Calculated properties

Within r²SCAN, tetragonal Fe3CoPt2 (P4/mmm, No. 123) is found to have a bulk modulus of 210 GPa. As measured, CuInTe2 (I-42d) has a bulk modulus of 36 GPa. CuInTe2 (I-42d) was studied in PET-OMAD-S (machine-learned potential), where its bulk modulus equals 48 GPa. Within MACE-MPA-0 (machine-learned potential), orthorhombic W6B3C (Amm2, No. 38) is found to have a bulk modulus of 392 GPa. Within LDA, cubic LiNbOsSn (F-43m, No. 216) is found to have a bulk modulus of 191 GPa.